Calculated properties

[HISS] Ga3Ru2Mg3 (P-62m, #189): density of states within about 0.4 eV of the Fermi level = 0.348 states/eV per atom
[MACE-MPA-0 (machine-learned potential)] MnReTa2 (Pmma, #51): shear modulus (Hill average) = 134.4 GPa, Young's modulus (Hill average) = 352.2 GPa, highest zone-centre vibration of the computed cell = 270.4 cm⁻¹, Poisson's ratio (Hill average) = 0.310, longitudinal speed of sound in a polycrystal = 5.506 km/s, transverse speed of sound in a polycrystal = 2.888 km/s
[M06-SX] ordered SnSe0.25S0.75 (Cm, #8): theoretical band gap = 0.93 eV; vs experimental value: SnSe0.25S0.75 (alloy, orthorhombic, Pnma): smallest direct gap 1.2 eV (film, UV-Vis transmission)
[PET-OMAD-S (machine-learned potential)] WTi2ZrN2 (Amm2, #38): formation energy = -1.19 eV/atom
[PET-OMat-S (machine-learned potential)] Zr2Hf4C3N3 (Pmm2, #25), neutral vacant zirconium site (Va_Zr) (site 2 of 2), 24-atom cell, from the pure elements: formation energy = 4.44 eV
[r²SCAN+SOC] Ta4Hf4TeSe3 (I4mm, #107) (remark: doubtful: it includes the strain energy of another functional's geometry): energy of mixing from HfTaSe and HfTaTe in the P4/nmm structure = 0.867 meV/atom
[vdW-DF2] ordered ZnS0.5Se0.5 (Cm, #8), phosphorus substituting for sulfur (P_S) (site 1 of 3), 1 in 9 (remark: doubtful: it includes the strain energy of another functional's geometry): substitution energy = 2.18 eV
[DFT (PBEsol)] inverse Heusler CoFe2Ge, molybdenum substituting for germanium (Mo_Ge), 1 in 8 (remark: doubtful): net spin moment of the cell = 41 μB